With r²SCAN, we obtain for ScAgHfS4 (scandium silver hafnium sulfide) (No. 74) a cell volume per atom of 21.8 Å^3/atom.

With HSE, we obtain for Ga4Si2SeS (I-4) a cell volume per atom of 22.5 Å^3/atom.

With GGA-PBEsol, we obtain for La2LuNbO7 (lanthanum lutetium niobium oxide) (No. 40) a cell volume per atom of 13.7 Å^3/atom.

With EAM (force field), we obtain for intermetallic Ti2Ni (No. 69) a cell volume per atom of 15.4 Å^3/atom. As measured, Ti2Ni (Fd-3m) has a volume of 14.94 Å³/atom (diffraction).